According to r2SCAN+rVV10, LiAc2USe6 (R3) has a net spin moment of 0.00 μB per atom. At the r2SCAN+rVV10 level, Cs6HgBr5 (#12) shows a net spin moment of 0.00 μB per atom. At the r²SCAN level, Li3Ce2ScSe6 (#12) shows a net spin moment of 0.00 μB per atom. According to r²SCAN, LiCa2Rh2 (#71) has a net spin moment of 0.00 μB per atom. According to r²SCAN, CeMgSn (#62) has a net spin moment of 0.64 μB per atom. According to r2SCAN+U+rVV10, Rb2Cu2NiCl6 (P-1) has a net spin moment of 0.00 μB per atom. According to r2SCAN+U, CaV2O(PO4)2 (#62) has a net spin moment of 0.29 μB per atom. At the r2SCAN+rVV10 level, Rb4CrNp3S8 (#166) shows a net spin moment of 0.94 μB per atom. According to r²SCAN, U3Cu4Ge4 (Immm) has a net spin moment of 0.00 μB per atom. Experimentally, it has a net moment of 0.464 μB/atom (along a, on a single crystal). According to r²SCAN, Sc2Ti3Ge4 (#14) has a net spin moment of 0.18 μB per atom. According to r2SCAN+U+rVV10, C7H14MnO12 (#2) has a net spin moment of 0.00 μB per atom. According to r2SCAN+U, Bi25MnO40 (#5) has a net spin moment of 0.03 μB per atom.